First-principles data

BLYP gives tetragonal TaRu (at 4 GPa) a volume per atom of 16.4 Å^3/atom. Experimentally, TaRu (P4/mmm) at ambient pressure has a volume of 15.96 Å³/atom (diffraction).

PBEsol gives the potassium lanthanum hafnium oxide KLaHf2O6 [#123] a formation energy of -3.40 eV/atom.

r2SCAN gives the beryllium magnesium telluride Be4MgTe5 [#119] (remark: doubtful) a conduction-band effective mass of 0.37 mₑ.

PET-OMAD-S (machine-learned potential) predicts that ScAl2N3 [Amm2] (remark: without LO-TO splitting) has a highest-frequency Γ mode without LO–TO splitting of 827 cm⁻¹.

HSE06 gives the lead tin sulfide Pb4Sn3S7 [#44] (-1.5% uniaxial strain along [100]) a volume per atom of 25.6 Å^3/atom.

r2SCAN predicts that LiRuC2O6 [#148] has a volume per atom of 9.2 Å^3/atom.

optB88-vdW predicts that Ge2STe [#160] (-0.75% biaxial strain in the (0001) plane) has a strain energy of 0.776 meV per atom and a mean in-plane stress (negative in compression) of -0.643 GPa.

HSE06 gives niobium pentoxide (Nb2O5) [#12] (+1.5% shear strain between [001] and [010]) a calculated band gap E_g of 4.13 eV. In experiments on unstrained Nb2O5 (U3O8 type), the band gap is 3.3 eV.

r2SCAN gives AcLaTl2Te3Se [#12] (+0.5% biaxial strain in the (001) plane) a conduction-band effective mass of 0.78 mₑ.

PBEsol gives the ruthenium palladium silicide RuPd2Si4 [#166] a volume per atom of 15.3 Å^3/atom.

r2SCAN predicts that Sc4AsSb2Bi [#10] has a shortest As–X distance (X in the first shell) of 2.820 Å and a longest As bond length in the first coordination shell of 2.831 Å.

PBEsol predicts that Rb2I3BrF2 [I4mm] has a conduction-band effective mass of 0.34 mₑ.

rSCAN predicts that PtPdNi2SiGe3 [#6] (-1.6% uniaxial strain along [001]) has a DOS near E_F (about ±0.2 eV) of 0.299 states/eV per atom.

optPBE-vdW predicts that the tantalum rhenium telluride Ta4ReTe10 [#8] (-1% biaxial strain in the (001) plane) has a DOS near E_F (about ±0.4 eV) of 0.525 states/eV per atom.

r2SCAN gives HfAu4Hg intermetallic [#12] (remark: doubtful: it relaxed to a cell whose proportions differ from the given one's by over 8%) a calculated band gap E_g of 0.00 eV.

r2SCAN predicts that Ru2PtAl3 intermetallic [#123] has a formation energy of -0.91 eV/atom.

TASK predicts that the tin platinum sulfide Sn2PtS6 [#164] has a hole conductivity effective mass (directional harmonic mean) of 2.767 mₑ.

r2SCAN predicts that Cd2AlBiO6 [R3] (on the lattice of Cd2GaBiO6) has a calculated band gap E_g of 0.59 eV.

PBEsol gives the lanthanum silver antimonide LaAgSb [#194] a K_0 of 69 GPa.

r2SCAN gives titanium nitride (TiN) [#187] (on the lattice of MoN) a longitudinal sound velocity v_l (polycrystalline) of 9.493 km s⁻¹, a S-wave velocity of the polycrystalline material of 5.727 km s⁻¹ and a Θ_D (elastic) of 871.7 K. Measurements on unstrained TiN (B1, Fm-3m) find a Debye temperature of 636 K (calorimetric, computed per mole of metal atoms only, low-temperature specific heat). Measurements on unstrained TiN (Fm-3m) find a longitudinal speed of sound of 9.4 km/s (Brillouin scattering) and a transverse speed of sound of 5.72 km/s (Brillouin scattering).

r2SCAN gives the calcium copper oxide Ca4CuO5 [#87] a volume per atom of 13.0 Å^3/atom.

PBEsol predicts that the vanadium cobalt germanide VCo6Ge [#123] has a net spin moment of 0.57 μB per atom.

rSCAN gives K3Na2Br5 [I4/mmm] (remark: doubtful: it includes the strain energy of another functional's geometry) a formation energy of -1.94 eV/atom.

PBEsol gives CrPd2Ag intermetallic [#123] (at 16 GPa) a net spin moment of 0.82 μB per atom.

r2SCAN gives Cr3Ni intermetallic [#223] a volume per atom of 11.0 Å^3/atom.

PBEsol gives the titanium tantalum niobium germanide Ti3Ta2NbGe4 [#38] (-2% biaxial strain in the (001) plane) a DOS near E_F (about ±0.2 eV) of 0.337 states/eV per atom, a strain energy of 13.89 meV per atom and a mean in-plane stress (negative in compression) of -6.978 GPa.

LDA gives Sr4Te3S [#221] (+2% uniaxial strain along [001]) a volume per atom of 33.3 Å^3/atom.

r2SCAN predicts that calcium silicon nitride (CaSiN2) [#122] has a calculated E_g (direct) of 4.663 eV. In experiments on CaSiN2 (Pbca), the optical gap is 4.5 eV (at an unstated temperature, by diffuse reflectance).

rMS-RPBEl predicts that IrCuAl2 intermetallic [#67] (-2.4% uniaxial strain along [010], other dimensions held) has a DOS near E_F (about ±0.2 eV) of 0.083 states/eV per atom.

PBEsol+DMFT gives TaCoIr intermetallic [#65] a highest long-lived on-site d-electron moment in the paramagnetic (PM) phase of 0.131 Bohr magnetons, a largest unscreened (instantaneous) d-shell local moment of 1.446 Bohr magnetons and an effective mass enhancement of 1.188.

CHGNet 0.3.0 (machine-learned potential) predicts that B-tantalum pentoxide (-1% biaxial strain in the (100) plane) has a strain energy of 1.659 meV per atom and a mean in-plane stress (negative in compression) of -2.200 GPa.

HSE06 predicts that ScMnO3 [P21/c] (remark: not the ground state) has a calculated band gap E_g of 2.23 eV.